* ordered GaP0.75As0.25 in #8, +3% uniaxial strain along [010]: HSE06@PBE calculated smallest direct gap 1.692 eV
* Mn5B2Si in #140: PBEsol E_f -0.48 eV per atom
* BaFCl in #129, on the lattice of PbFCl: GLLB-SC (remark: doubtful) directionally averaged hole effective mass (harmonic mean) 1.410 m_0
* Sc2InN3 in I4/mmm, -1.5% biaxial strain in the (001) plane: PBE strain along the (001) plane normal 1.208 %
* MgCdTe2 in P3m1, +3% uniaxial strain along [11-20], other dimensions held: LDA mean nearest-neighbor separation 2.792 Å, minimum distance from Cd to its nearest neighbors 2.805 Å, longest Cd–neighbour distance in the first coordination sphere 2.817 Å
* Zr2LaNaO6 in #123, at 8 GPa: PBE a 4.041 Å, lattice parameter c 8.269 Å, ρ_calc 5.416 g/cm³, mean nearest-neighbor separation 2.193 Å, minimum distance from La to its nearest neighbors 2.703 Å, longest La–neighbour distance in the first coordination sphere 2.857 Å
* ordered Al0.75Ga0.25N in #221, at 4 GPa: HSE06@PBE calculated smallest direct gap 3.367 eV; vs observed: Al0.75Ga0.25N (alloy, wurtzite, P63mc): band gap 5.25 eV (film, 300 K, deep-UV photoluminescence)
* Hg3Tl in #221: vdW-DF-C09 (remark: doubtful) mean carrier speed at the Fermi energy 13.80 10⁵ m/s
* ordered SnS1.25Se0.75 in #156: LDA (remark: without LO-TO splitting) highest phonon wavenumber at q = 0 (without LO–TO splitting) 340 cm^-1
* ordered CdSe0.5Te0.5 in #160: PBEsol bulk modulus 46 GPa
* TiAl2MnO6 in #146: PBE (remark: doubtful: it includes the strain energy of another functional's geometry) E_f -2.68 eV per atom
* Mo2WGeSi5 in #8, -1.2% uniaxial strain along [010]: MACE-MPA-0 (machine-learned potential) volume 13.7 Å3/atom
* hcp Ni in P63/mmc: PBE (remark: doubtful) mean carrier speed at the Fermi energy 2.191 10⁵ m/s
* GaInPSb in #160: PET-OMat-S (machine-learned potential) elastic stiffness c44 24.94 GPa
* AgNi in #166: PBE E_f 0.27 eV per atom
* NbVCSi in #160: MACE-MPA-0 (machine-learned potential) Hill shear modulus 65.68 GPa, Hill Young's modulus EH 175.2 GPa, elastic stiffness c11 262.9 GPa, elastic stiffness c12 119.1 GPa, elastic stiffness c13 135.6 GPa, elastic stiffness c33 275.4 GPa
* Ru3Ga4 in C2/m: PET-MAD-S 1.6 (machine-learned potential) min. optical phonon freq. at Γ (imag. as negative) 60.09 cm^-1
* AlGaCu2O4 in #164, +2% uniaxial strain along [0001]: PBEsol elastic strain energy 5.938 meV per atom, uniaxial stress (+ tensile, − compressive) 9.272 GPa
* B1 rubidium bromide, -2% uniaxial strain along [001]: PBEsol volume 39.8 Å3/atom; vs observed: unstrained RbBr (Fm-3m): volume 40.65 Å³/atom (diffraction)
* litharge (plumbous oxide): optB88-vdW electron band mass 0.38 m_0
* InBSb2 in P-4m2: PBEsol volume 25.4 Å3/atom
* MoTi5N6 in #12, -3.6% uniaxial strain along [001]: r2SCAN longest Mo–neighbour distance in the first coordination sphere 2.167 Å, average Poisson strain 0.985 %
* MoSnSe4, isolated sheet, +2.4% uniaxial strain in its plane, at right angles to a shortest lattice vector, other dimensions held: PBE mean nearest-neighbor separation 2.598 Å, vertical distance between the top and bottom atoms 3.354 Å, minimum distance from Se to its nearest neighbors 2.527 Å, longest Se–neighbour distance in the first coordination sphere 2.895 Å
* CuS in P42/mmc, +1.6% uniaxial strain along [100]: r2SCAN average DOS within approximately ±0.2 eV of the Fermi level 0.379 states/eV per atom, mean carrier speed at the Fermi energy 6.407 10⁵ m/s